Calculated properties

## LuMo5 (P4/mmm), -1% uniaxial strain along [100]
hybrid DFT (HSE06) results
electronic DOS in a window of about ±0.2 eV centered on the Fermi energy: 0.621 states/eV per atom
energy difference ΔE with respect to the unstrained lattice: 1.703 meV per atom
uniaxial stress (tension positive): -3.217 GPa

## rhombohedral intermetallic Ni<sub>5</sub>Pd (R32, rhombohedral)
AM05 results
electronic DOS in a window of about ±0.2 eV centered on the Fermi energy: 1.971 states/eV per atom
near-E<sub>F</sub> spin polarization: -83.47 %
maximum local spin moment: 0.683 Bohr magnetons

## RuNiAl2 (Fm-3m)
hybrid DFT (HSE06) results
electronic DOS in a window of about ±0.2 eV centered on the Fermi energy: 0.305 states/eV per atom
mean Fermi velocity ⟨v<sub>F</sub>⟩: 5.093 10⁵ m/s

## orthorhombic SnCGeSi<sub>5</sub> (Pmm2, orthorhombic), +4.5% [001]/[010] shear strain
mBEEF results
electronic DOS in a window of about ±0.2 eV centered on the Fermi energy: 0.058 states/eV per atom
energy difference ΔE with respect to the unstrained lattice: 9.588 meV per atom
stress in shear: 3.509 GPa

## rhombohedral Al<sub>5</sub>P<sub>3</sub>BiSb (R3m, rhombohedral), +5.4% [1-100]/[0001] shear strain
r²SCAN+rVV10 results
electronic DOS in a window of about ±0.2 eV centered on the Fermi energy: 0.056 states/eV per atom

## tetragonal intermetallic RuIr (P4/nmm, tetragonal)
revTPSS results
electronic DOS in a window of about ±0.2 eV centered on the Fermi energy: 0.872 states/eV per atom
mean Fermi velocity ⟨v<sub>F</sub>⟩: 6.479 10⁵ m/s

## fct PtFe
DFT (r2SCAN) results
electronic DOS in a window of about ±0.2 eV centered on the Fermi energy: 0.612 states/eV per atom
mean Fermi velocity ⟨v<sub>F</sub>⟩: 5.360 10⁵ m/s
near-E<sub>F</sub> spin polarization: -54.76 %
maximum local spin moment: 3.281 Bohr magnetons
experiment: ordered moment = 2.8 μB (for Fe, by neutron diffraction, on a bulk sample)

## trigonal intermetallic La<sub>2</sub>Pd<sub>3</sub>NiAl<sub>2</sub> (P3m1, trigonal)
DFT (r2SCAN) results
electronic DOS in a window of about ±0.2 eV centered on the Fermi energy: 0.574 states/eV per atom

## TiPd2 (I4/mmm), -3% uniaxial strain along [001], other dimensions held
LDA+SOC results
electronic DOS in a window of about ±0.2 eV centered on the Fermi energy: 0.700 states/eV per atom
mean Fermi velocity ⟨v<sub>F</sub>⟩: 3.169 10⁵ m/s

## cubic intermetallic RuAl<sub>3</sub> (Pm-3n, cubic)
HSE12s results
electronic DOS in a window of about ±0.2 eV centered on the Fermi energy: 0.321 states/eV per atom

## tetragonal intermetallic Ni<sub>5</sub>CuAl<sub>4</sub> (P4/mmm, tetragonal)
HSEsol results
electronic DOS in a window of about ±0.2 eV centered on the Fermi energy: 0.308 states/eV per atom

## cubic intermetallic Fe<sub>2</sub>NiPb (F-43m, cubic)
vdW-DF results
electronic DOS in a window of about ±0.2 eV centered on the Fermi energy: 0.631 states/eV per atom
mean Fermi velocity ⟨v<sub>F</sub>⟩: 3.906 10⁵ m/s
near-E<sub>F</sub> spin polarization: -27.01 %
maximum local spin moment: 2.844 Bohr magnetons